DFT results

[r2SCAN+rVV10] SrPbU2O8 (space group R-3m): V/N = 13.8 A^3/atom
[r2SCAN meta-GGA] Si5O7Cl6 (space group C2), no spin: V/N = 22.6 A^3/atom
[r2SCAN+rVV10] KCuMoS4 (space group I-4): V/N = 23.8 A^3/atom
[DFT (PBEsol)] K4Sc3Ti2S10 (space group C2/m): V/N = 22.5 A^3/atom
[DFT (PBE)] vacancy-ordered double perovskite Cs2SnCl6 (space group Fm-3m): V/N = 34.6 A^3/atom [experiment: volume = 30.78 Å³/atom (diffraction)]
[r2SCAN+rVV10] AgPbBiTe3 (space group Imm2): V/N = 30.7 A^3/atom
[r2SCAN+rVV10] Rb2Sn2O3 (space group R-3m): V/N = 22.6 A^3/atom [experiment: volume = 23.07 Å³/atom (diffraction)]
[DFT (PBE)] Sm2Pt2Sb (space group P4/mbm): V/N = 23.5 A^3/atom
[r2SCAN+rVV10] Be2I3Br (space group C2): V/N = 30.5 A^3/atom
[r2SCAN+rVV10] K2CuBi (space group Cmcm): V/N = 33.1 A^3/atom
[DFT (PBE)] NaFeO2 (space group Pna21): V/N = 13.8 A^3/atom [experiment: volume = 13.60 Å³/atom (diffraction)]
[r2SCANh] Mg2BN2Br (space group C2/c): V/N = 15.4 A^3/atom